Calculated properties

| Formula | Symmetry | Case | Functional | Remark | Result | experiment |
|---|---|---|---|---|---|---|
| Al$_2$B$_2$N$_3$As | Pmm2, No. 25 | - | GW (G0W0 from PBE) | - | theoretical band gap 1.75 eV | - |
| Ba1 Hf2 O6 Sr1 | Fm-3m | on the lattice of BaSrTi2O6 | HSE03 | - | theoretical minimum direct energy gap 5.177 eV | - |
| L12 NiPt3 | Pm-3m | - | r2SCAN meta-GGA | - | V/N 14.3 Å³/atom | - |
| InBAl$_2$P$_4$ | Pm, No. 6 | - | DFT-LDA | - | minimum optical phonon frequency ω$_{min}$ at the Γ point (imaginary modes negative) 80.16 cm-1 | - |
| In4P2AsSb | P-4m2 | - | GFN1-xTB (tight binding) | without LO-TO splitting | top zone-centre optical mode 333 cm-1 | - |
| WHfS$_3$Te | P3m1, No. 156 | 1.5 GPa | PBE+D3(BJ) | - | theoretical band gap 0.00 eV | - |
| WMoSe$_6$ | Cmmm, No. 65 | - | DFT (PBE) | - | V/N 32.8 Å³/atom | - |
| PtPd$_3$SiGe$_3$ | Pm, No. 6 | - | MACE-MPA-0 (machine-learned potential) | - | V/N 16.1 Å³/atom | - |
| ScPb2TaO6 | P4/mmm | started as Pmmm | WC | - | theoretical minimum direct energy gap 1.891 eV | - |
| 1T-HfSe2 | P-3m1 | -0.5% biaxial strain in the (0001) plane | r²SCAN+rVV10 | - | electron effective mass m* 0.47 mₑ | - |
| NbMo$_3$Si$_3$Ge | Pm, No. 6 | - | DFT (PBE) | - | near-Fermi-level density of states (DOS, window half-width ≈ 0.2 eV) 0.477 states/eV per atom | - |
| MoFeCu$_2$ | Pmmm, No. 47 | - | DFT (PBEsol) | - | near-Fermi-level density of states (DOS, window half-width ≈ 0.4 eV) 0.780 states/eV per atom; highest spin magnetic moment among all atomic sites 1.899 μ_B | - |
| CoRu$_2$ | Fm$\bar{3}$m, No. 225 | constrained to the CoCu$_2$ lattice | r2SCAN meta-GGA | - | near-Fermi-level density of states (DOS, window half-width ≈ 0.2 eV) 1.063 states/eV per atom; average Fermi velocity 3.776 10⁵ m/s; spin polarization near the Fermi level -8.38 %; highest spin magnetic moment among all atomic sites 1.294 μ_B | - |
| Ta$_3$W$_2$Pt$_5$ | P4/mmm, No. 123 | -1.5% biaxial strain parallel to (001) | DFT (PBEsol) | - | out-of-plane strain ε$_⊥$ for the (001) orientation 1.365 % | - |
| Hf$_2$ZrSe$_6$ | - | sheet, biaxial in-plane strain ε = +3% | DFT (PBEsol) | - | m$_h$* (harmonic average over directions) 0.178 mₑ; elastic strain energy 17.55 meV atom⁻¹; mean in-plane stress (σ$_{xx}$ + σ$_{yy}$)/2 (negative in compression) 2.240 N/m | - |
| TiW$_2$TaSi$_4$ | Pmm2, No. 25 | - | DFT-LDA | - | ΔH$_f$ -0.29 eV per atom | - |
| MgZn$_4$S$_5$ | R3m, No. 160 | 16 GPa | mBJ | - | theoretical minimum direct energy gap 4.473 eV | - |
| Sn$_3$GeS$_2$Se$_6$ | P$\bar{3}$m1, No. 164 | -1.6% biaxial strain parallel to (0001) | PBE+D3(BJ) | - | out-of-plane strain ε$_⊥$ for the (0001) orientation 1.699 % | - |
| Mn$_3$Co$_3$Ni$_2$ | P4mm, No. 99 | - | SevenNet-0 (machine-learned potential) | doubtful: it relaxed to a cell whose proportions differ from the given one's by over 8% | ΔH$_f$ 0.09 eV per atom | - |
| SiMoN$_2$F$_4$ | Amm2, No. 38 | - | PET-MAD-S 1.6+D3(BJ) (machine-learned potential) | - | V/N 14.2 Å³/atom | - |
| Ag$_2$InAlO$_4$ | P1, No. 1 | - | DFT (PBE) | - | energy per atom referenced to the C2/m atomic arrangement -6.521 meV atom⁻¹ | - |
| LiIrF$_6$ | R$\bar{3}$, No. 148 | - | SevenNet-l3i5 (machine-learned potential) | - | ΔH$_f$ -1.94 eV per atom | - |
| Mn$_4$S$_2$TeSe | P$\bar{6}$m2, No. 187 | - | DFT (PBE) | not the ground state | net magnetization 1.92 μ_B/atom | - |
| Hg$_2$SeTe | R$\bar{3}$m, No. 166 | - | DFT (PBEsol) | - | near-Fermi-level density of states (DOS, window half-width ≈ 0.2 eV) 0.570 states/eV per atom; average Fermi velocity 6.747 10⁵ m/s | - |
| GaAl2BP4 | Pm | +2% biaxial strain in the (001) plane, other dimensions held | DFT (PBE) | - | avg. NN distance r$_{NN}$ 2.225 Å; minimum first-shell distance around P 2.019 Å; maximum first-shell bond length around phosphorus 2.475 Å | - |
| MgHgSe2 | P-4m2 | - | DFT (PBE) | - | bulk modulus 44 GPa | - |
| hcp Pt | P63/mmc | - | AM05 | - | V/N 15.0 Å³/atom | Pt (Fm-3m): volume = 15.08 Å³/atom (diffraction) |
| ScNi$_6$AsP$_3$ | P$\bar{6}$m2, No. 187 | - | MACE-MPA-0 (machine-learned potential) | without LO-TO splitting | top zone-centre optical mode 354 cm-1 | - |
| V$_3$Mn | Cmmm, No. 65 | ε_[001] = +2.4%, uniaxial | PBE+rVV10L | - | near-Fermi-level density of states (DOS, window half-width ≈ 0.2 eV) 1.004 states/eV per atom; elastic strain energy 4.391 meV atom⁻¹; σ (uniaxial, tension positive) 4.513 GPa | - |
| wurtzite SiGe | P6$_3$mc, No. 186 | - | DFT (PBEsol) | - | ρ 3.943 g/cm³; avg. NN distance r$_{NN}$ 2.393 Å; a 3.900 Å; lattice constant c 6.441 Å; smallest separation between any silicon atom and another atom 2.393 Å | - |
| Sn$_3$GeSSe$_7$ | - | sheet, biaxial in-plane strain ε = -1% | DFT (PBEsol) | - | avg. NN distance r$_{NN}$ 2.599 Å; thickness t measured between outermost atomic centres 3.332 Å; minimum first-shell distance around S 2.406 Å; maximum first-shell bond length around sulfur 2.581 Å | - |
| IrCuAl$_2$ | P4/mmm, No. 123 | -3% biaxial strain parallel to (100) | DFT (PBE) | - | V/N 13.4 Å³/atom | - |